Calculated properties

According to DFT (PBE), La2HfZrO7 [Imma] has a bulk modulus of 159 GPa.

According to GFN1-xTB (tight binding), diamond-cubic Ge [Fd-3m] has a volume of 24.4 Å³ per atom. As measured, Ge (Fd-3m) has a volume of 22.63 Å³/atom (298 K, diffraction).

According to rVV10, a two-dimensional crystal of HfTaS2Te2 [P2/m] (2 layers) has a work function of 4.75 eV.

According to DFT (PBE), AlN [Fm-3m] has a lattice constant a of 4.067 Å. As measured, it has a = 4.043 Å (rock salt (B1)).

According to DFT (PBEsol), Cs3SbAsI9 [P3m1] has a hole mass (harmonic mean over directions) of 1.033 m_e and an energy of mixing from Cs3Sb2I9 and Cs3As2I9 in the P-3m1 structure of -1.157 meV/atom.

At the PET-OMat-S (machine-learned potential) level, a nitrogen dopant on a carbon site (next to 3 Si and 1 Ta) in TaSiC2 [P6_3mc] (1 in 16) shows a substitution energy of -1.34 eV.

According to DFT (PBEsol), the (110) surface of TiAuCu2 [P4/mmm] (4.5 Å film) has a work function of 4.49 eV.

According to DFT (PBE), Zr3InN4 [Pm-3m] has a density of 7.367 g/cm³, a mean distance to the nearest neighbour of 2.322 Å, a lattice constant a of 4.645 Å, a mean distance from In to its 6 nearest neighbours of 2.322 Å and a mean distance from Zr to its 6 nearest neighbours of 2.322 Å.

At the vdW-DF-cx level, a neutral missing carbon atom in 211 MAX phase Nb2AlC (32-atom cell) shows a density of states within about 0.4 eV of the Fermi level of 0.442 states/eV per atom.

At the DFT-LDA level, a neutral missing sulfur atom (site 3 of 3) in LiTi3S6 [P-3m1] (40-atom cell) shows a density of states within about 0.4 eV of the Fermi level of 0.465 states/eV per atom.

According to r2SCAN meta-GGA, a molybdenum dopant on a manganese site in MnB2 [P6/mmm] (1 in 8) (remark: doubtful: it includes the strain energy of another functional's geometry) has a substitution energy of 0.45 eV.

At the DFT (PBEsol) level, C substituting for N in Zr3N2 [R-3c] (1 in 12) shows a substitution energy of 2.29 eV.

According to GLLB-SC, Hf2ZrTiO8 [C222] (remark: doubtful) has a hole mass (harmonic mean over directions) of 3.055 m_e.

According to DFT (PBE), a neutral missing aluminum atom (next to 8 Al and 4 Nb) in TaNbAl6 [P4/mmm] (32-atom cell, from the pure elements) has a formation energy of 2.10 eV.

At the DFT (PBEsol) level, the (100) surface of ThRu2Ge2 [I4/mmm] (6.4 Å film) shows a density of states within about 0.2 eV of the Fermi level of 0.827 states/eV per atom.

At the PW91 level, Mg2ZnSi3N6 [Cm] (remark: doubtful: it includes the strain energy of another functional's geometry) shows a formation energy of -0.76 eV per atom.

According to DFT (PBE), Ru2ZnSi [P4/mmm] has a density of states within about 0.4 eV of the Fermi level of 0.756 states/eV per atom.

According to DFT (PBEsol), a (010)-oriented surface of MoAg [P2_1/m] (10.2 Å film) has a surface energy of 2.06 J/m².

At the PBE+D3(BJ) level, In2SbBi [P4mm] shows a volume of 28.4 Å³ per atom.

At the MACE-MPA-0 (machine-learned potential) level, Ba3SrO4 [Pm-3m] shows a volume of 20.9 Å³ per atom.

According to DFT (PBE), a (10-10)-oriented surface of Li3YBi2 [P-3m1] (16.1 Å film) has a mean distance to the nearest neighbour of 2.857 Å, a distance between the film's outermost nuclei of 15.14 Å and a shortest distance between two atoms of 2.749 Å.

According to DFT (PBEsol), a (001)-oriented surface of PdSeS [P2_1/c] (11.4 Å film) has a surface energy of 0.70 J/m².

At the DFT (PBEsol) level, a (110)-oriented surface of ScTaGe4 [F222] (6.6 Å film) shows a density of states within about 0.2 eV of the Fermi level of 0.448 states/eV per atom.

At the DFT-LDA level, Ti2SiGeO8 [Immm] (remark: doubtful: it includes the strain energy of another functional's geometry) shows an energy of mixing from TiGeO4 and TiSiO4 in the Cmmm structure of 2.370 meV/atom.

According to DFT (PBEsol), a cadmium dopant on an indium site in AuIn2 [Fm-3m] (1 in 16) has a substitution energy of 0.11 eV.

At the DFT-LDA level, a (11-20)-oriented surface of Al2PAs [R3m] (7.9 Å film) shows an electron affinity of 4.48 eV.

According to DFT-LDA, CoFe [P21/m] has a net magnetic moment of 2.09 μB per atom. In experiments on CoFe (phase not stated), the saturation moment per atom is 2.4 μB (293 K).

According to PBE+D3(BJ), a two-dimensional crystal of HfVS4 [C2/m] (2 layers) has a work function of 5.84 eV.

According to PBE+D3(BJ), an iodine dopant on a tellurium site (site 1 of 4) in NbWSe2Te2 [P3m1] (1 in 12) has a lattice constant a of 3.437 Å, a lattice constant c of 26.21 Å, a mean distance from the doped site to its 3 nearest neighbours of 2.769 Å and a change in volume per atom of -0.198 %.

According to PET-MAD-S 1.6 (machine-learned potential), In3PAsSb [Cm] has a shear modulus (Hill average) of 24.22 GPa, a Young's modulus (Hill average) of 63.16 GPa, a Poisson's ratio (Hill average) of 0.304, a Vickers hardness (empirical estimate) of 3.657 GPa, a longitudinal speed of sound in a polycrystal of 3.997 km/s and a transverse speed of sound in a polycrystal of 2.122 km/s.

At the r2SCAN meta-GGA level, a (11-20)-oriented surface of Pb4CdSTe4 [R3m] (8.8 Å film) shows a mean distance to the nearest neighbour of 2.896 Å, a distance between the film's outermost nuclei of 7.620 Å and a shortest distance between two atoms of 2.692 Å.

According to HSE06@PBE, a two-dimensional crystal of Ge2SSe [Pmc2_1] (4 layers) has a computed band gap of 1.48 eV. In the lab, bulk Ge2SSe (alloy, Pnma) shows a band gap of 1.28 eV (optical absorption).